Simulation summary

When In2MgRh3 [P-3m1, no. 164] is calculated with PET-OMat-S (machine-learned potential), the modulus of rigidity (Hill average) is 70.80 GPa, the VRH Young's modulus is 181.6 GPa, the c11 is 239.8 GPa, the c12 is 92.71 GPa, the c13 is 83.83 GPa and the c33 is 253.5 GPa.

We ran r2SCAN on Zr3TaN [Pm-3m] and found that its density of electronic states g(E) within roughly 0.4 eV on either side of the Fermi level is 0.622 states/eV per atom.

When the (10-10) surface of K2AgVCl6 [P-3m1] (5.9 Å film) is calculated with HSE06, the magnetic moment is 0.2 μB per atom.

When neutral tin on the iron site (Sn_Fe) (next to 8 Fe and 3 Sn) in Fe5Sn [P-3m1, no. 164] (periodic cell with 36 atoms) is calculated with HSEsol, the density of electronic states g(E) within roughly 0.4 eV on either side of the Fermi level is 0.281 states/eV per atom, the DOS spin polarization near EF is -19.94 % and the largest atomic spin magnetic moment is 3.001 μB.

When the (11-20) surface of AlBaHSn [P3m1, no. 156] (11.4 Å thick film) is calculated with r2SCAN+rVV10, the E_vac − E_CBM is 3.4 eV.

We ran PBEsol on the (11-20) surface of AgIn3La2 [P3m1, no. 156] (9.8 Å thick film) and found that its computed VBM–CBM gap is 0.0 eV.

We ran HSE12s on MnRuCoSn [F-43m] and found that its computed VBM–CBM gap is 0.0 eV.

When the (100) surface of Mn2CoNi [I-4m2] (3.5 Å film) is calculated with PBEsol, the magnetic moment is 2.6 μB per atom.

When the (11-20) surface of CInTiV [P63mc, no. 186] (6.1 Å thick film) is calculated with r2SCAN+rVV10, the surface energy per unit area is 2.5 J/m².

We ran r2SCAN on silicon at the germanium position (Si_Ge) (site 1 of 2) in As3CuGe2 [Cc, no. 9] (1-in-12 replacement) and found that its substitutional energy is -0.1 eV.

When neutral phosphorus on the aluminum site (P_Al) (site 1 of 6) in Al6AsP3Sb2 [P3m1, no. 156] (periodic cell with 48 atoms) is calculated with HSE06, the average outward breathing displacement of the defect's nearest neighbours is 0.062 Å and the maximum change in position of a host atom is 0.085 Å.

We ran PBEsol on germanium at the aluminum position (Ge_Al) in AlPdPt2 [Fmmm, no. 69] (1-in-8 replacement) and found that its substitutional energy is 1.1 eV.

When Li2SiSe3 [Cmc21] is calculated with PBEsol, the direction-averaged optical dielectric constant is 5.308 and the isotropically averaged refractive index n(λ → ∞) is 2.304.

We ran r2SCAN on the (100) surface of CoIr2Mn [I-4m2, no. 119] (5.5 Å thick film) (remark: doubtful) and found that its WF is 4.9 eV.

When CGa13N [R3m, no. 160] is calculated with optB88-vdW, the V/N is 20 Å^3/atom.

We ran PBEsol on antimony at the sulfur position (Sb_S) in monoclinic AgCNS (1-in-8 replacement) and found that its a-axis length is 8.961 Å, its cell parameter along the b axis is 8.137 Å, its unit cell dimension c is 7.862 Å, its average distance from the dopant site to its nearest neighbor is 2.105 Å and its relative change in mean atomic volume is 2.682 %.

When Mg2Si [P4/nmm] is calculated with r2SCAN+rVV10, the computed VBM–CBM gap is 0.0 eV. In the lab, Mg2Si (Fm-3m) shows a band gap of 0.77 eV (extrapolated to 0 K).

We ran MS2 on Rb8SiGeO8 [P1] (remark: doubtful: it includes the strain energy of another functional's geometry) and found that its mixing enthalpy with respect to P-1 Rb4SiO4 and P-1 Rb4GeO4 is 1.043 meV/atom.

When calcium difluoride [Fm-3m, no. 225] is calculated with SG4 (remark: doubtful: it includes the strain energy of another functional's geometry), the formation energy per atom is -3.8 eV per atom. As measured, CaF2 (Fm-3m) has a formation enthalpy of -1228 kJ/mol (fluorite, 298.15 K).

We ran r2SCAN+SOC on a neutral magnesium-site vacancy (V_Mg) in MgMoZr2 [P4/mmm, no. 123] (32-atom host supercell, chemical potentials taken from the elemental phases) (remark: doubtful: it includes the strain energy of another functional's geometry) and found that its energy of formation is 1.7 eV.

When MnP-type PdSn is calculated with PET-MAD-S 1.6 (machine-learned potential), the formation energy per atom is -0.5 eV per atom.

We ran r2SCAN+rVV10 on the (110) surface of Ni3Se4Te2 [C2/m, no. 12] (7.2 Å thick film) (remark: doubtful: it includes the strain energy of another functional's geometry) and found that its surface energy per unit area is 0.9 J/m².

We ran PBEsol on Mo12PbSn3 [Fm-3, no. 202] and found that its V/N is 16 Å^3/atom.

We ran HSE06 on platinum monosulfide [P42/m, no. 84] and found that its formation energy per atom is -0.6 eV per atom. As measured, PtS (P42/mmc) has a formation enthalpy of -19.7 kcal/mol, or -0.427 eV/atom (298 K).